According to DFT-HSE06, a neutral bismuth monovacancy (site 1 of 2) in orthorhombic Bi$_{3}$InS$_{6}$ (space group No. 36) (40-atom supercell) has a computed widest gap in the density of states around E$_{F}$ of 1.281 eV and a computed E$_{LUMO}$ − E$_{HOMO}$ of 0.000 eV.

Experiment gives undoped Li2O (Fm-3m) a band gap of 8.0 eV (single crystal). At the DD-r2SCANH level, a potassium atom occupying a lithium lattice site in cubic lithia (space group No. 225) (1 out of 32) shows a computed widest gap in the density of states around E$_{F}$ of 8.800 eV and a computed E$_{LUMO}$ − E$_{HOMO}$ of 8.800 eV.

According to DFT-HSE06, In substituting for Pb (site 3 of 4) in MgPb7Se8 (space group P-1) (1 in 14) has a computed widest gap in the density of states around E$_{F}$ of 0.428 eV and a computed E$_{LUMO}$ − E$_{HOMO}$ of 0.000 eV.

According to DFT-r2SCAN, monoclinic Sr$_{2}$CuP$_{2}$O$_{8}$ (space group No. 12) (remark: not the ground state) has a computed widest gap in the density of states around E$_{F}$ of 2.448 eV and a computed E$_{LUMO}$ − E$_{HOMO}$ of 1.360 eV.

At the DFT-HSE06 level, a neutral oxygen monovacancy (next to 3 Mg and 1 Sn) in orthorhombic Mg$_{3}$ZnSn$_{2}$O$_{8}$ (space group No. 44) (28-atom supercell) shows a computed widest gap in the density of states around E$_{F}$ of 2.466 eV and a computed E$_{LUMO}$ − E$_{HOMO}$ of 2.466 eV.

At the DFT-HSE06 level, a phosphorus atom occupying a sulfur lattice site (next to 2 Be) in orthorhombic BeHgZnS$_{3}$ (space group No. 44) (1 out of 15) shows a computed widest gap in the density of states around E$_{F}$ of 1.371 eV, a computed E$_{LUMO}$ − E$_{HOMO}$ of 0.746 eV, a total spin moment per cell of 1 μB and a maximum atom-resolved spin moment of 0.259 μB.

According to DFT (LDA), WSeTe (space group Pmmn) has a computed widest gap in the density of states around E$_{F}$ of 0.848 eV and a computed E$_{LUMO}$ − E$_{HOMO}$ of 0.848 eV.

According to GW (G0W0@r2SCAN), triclinic Mg$_{8}$Al$_{4}$Ta$_{4}$SeN$_{15}$ (space group No. 1) has a computed widest gap in the density of states around E$_{F}$ of 3.111 eV and a computed E$_{LUMO}$ − E$_{HOMO}$ of 0.992 eV.

According to PBE0, Sc substituting for Ba in BaCaO2 (space group Pnma) (1 in 8) has a computed widest gap in the density of states around E$_{F}$ of 3.652 eV, a computed E$_{LUMO}$ − E$_{HOMO}$ of 1.126 eV, a total spin moment per cell of 1 μB and a maximum atom-resolved spin moment of 0.064 μB.

According to DFT-HSE06, Ba3MoO6 (space group P21/c) has a computed widest gap in the density of states around E$_{F}$ of 3.583 eV and a computed E$_{LUMO}$ − E$_{HOMO}$ of 3.583 eV.

According to DFT-HSE06, an antimony atom occupying an arsenic lattice site (site 3 of 4) in trigonal In$_{2}$AlPAs$_{2}$ (space group No. 156) (1 out of 16) has a computed widest gap in the density of states around E$_{F}$ of 0.961 eV and a computed E$_{LUMO}$ − E$_{HOMO}$ of 0.961 eV.

At the DFT-HSE06 level, Sc3InN4 (space group Cmmm) shows a computed widest gap in the density of states around E$_{F}$ of 1.789 eV and a computed E$_{LUMO}$ − E$_{HOMO}$ of 1.789 eV.

When undoped GaS (P63/mmc) is measured, the band gap is 2.5 eV. According to HSE06+D3(BJ), a germanium atom occupying a sulfur lattice site in beta-gallium(II) sulfide (1 out of 16) (remark: doubtful) has a computed widest gap in the density of states around E$_{F}$ of 0.738 eV.

At the EV93 level, a neutral Cu interstitial in Li2MgGeTe4 (space group I-4) (32-atom cell) shows a computed widest gap in the density of states around E$_{F}$ of 1.087 eV and a computed E$_{LUMO}$ − E$_{HOMO}$ of 0.000 eV.

According to DFT-HSE06, an arsenic atom occupying a selenium lattice site (site 2 of 2) in orthorhombic ordered Mg$_{0.5}$Zn$_{0.5}$Se (space group No. 26) (1 out of 16) has a computed widest gap in the density of states around E$_{F}$ of 1.439 eV, a computed E$_{LUMO}$ − E$_{HOMO}$ of 1.110 eV, a total spin moment per cell of 1 μB and a maximum atom-resolved spin moment of 0.375 μB.

At the DFT-HSE06 level, a neutral gallium monovacancy in monoclinic Na$_{2}$Ga$_{2}$SSe$_{3}$ (space group No. 5) (48-atom supercell) shows a computed widest gap in the density of states around E$_{F}$ of 1.821 eV, a total spin moment per cell of 1 μB and a maximum atom-resolved spin moment of 0.329 μB.

According to evGW0@r2SCAN, orthorhombic beryllium silicon nitride has a computed widest gap in the density of states around E$_{F}$ of 6.884 eV and a computed E$_{LUMO}$ − E$_{HOMO}$ of 6.884 eV.

At the SCAN+rVV10 level, a neutral Se-on-Pd antisite in K2PdSe2 (space group Immm) (35-atom cell) shows a computed widest gap in the density of states around E$_{F}$ of 1.141 eV and a computed E$_{LUMO}$ − E$_{HOMO}$ of 1.141 eV.

At the HLE17 level, a silicon atom occupying an aluminum lattice site in tetragonal Ga$_{2}$AlNP$_{2}$ (space group No. 119) (1 out of 5) shows a computed widest gap in the density of states around E$_{F}$ of 1.070 eV and a computed E$_{LUMO}$ − E$_{HOMO}$ of 0.000 eV.

At the DFT-HSE06 level, a mercury atom occupying an indium lattice site (site 2 of 3) in monoclinic ScIn$_{3}$Ga$_{4}$N$_{8}$ (space group No. 6) (1 out of 6) shows a computed widest gap in the density of states around E$_{F}$ of 1.273 eV and a computed E$_{LUMO}$ − E$_{HOMO}$ of 0.000 eV.

At the rVV10 level, an iodine atom occupying a sulfur lattice site (site 2 of 3) in rhombohedral Sb$_{4}$S$_{3}$SeTe$_{2}$ (space group No. 160) (x_I = 8.33%) shows a computed widest gap in the density of states around E$_{F}$ of 0.353 eV and a computed E$_{LUMO}$ − E$_{HOMO}$ of 0.000 eV.

According to DFT-HSE06, a neutral Y vacancy (site 1 of 2) in Y2Sc3InN6 (space group Pm) (24-atom cell) (remark: doubtful: the moment doesn't fit the electron count, so bands are partly filled on this k-mesh) has a computed widest gap in the density of states around E$_{F}$ of 1.080 eV, a computed E$_{LUMO}$ − E$_{HOMO}$ of 0.000 eV, a total spin moment per cell of 1.5 μB and a maximum atom-resolved spin moment of 0.449 μB.

In the lab, undoped Ag2GeS3 (Cmc21) shows a band gap of 1.98 eV (optical absorption edge). According to r2SCAN+rVV10, a cadmium atom occupying a silver lattice site in orthorhombic Ag$_{2}$GeS$_{3}$ (space group No. 36) (x_Cd = 8.33%) has a computed widest gap in the density of states around E$_{F}$ of 0.695 eV and a computed E$_{LUMO}$ − E$_{HOMO}$ of 0.000 eV.

According to HSEsol, an iron atom occupying a silicon lattice site in hexagonal Bi$_{2}$Si$_{3}$O$_{9}$ (space group No. 176) (1 out of 6) has a computed widest gap in the density of states around E$_{F}$ of 1.825 eV, a computed E$_{LUMO}$ − E$_{HOMO}$ of 1.504 eV, a total spin moment per cell of 4 μB and a maximum atom-resolved spin moment of 3.427 μB.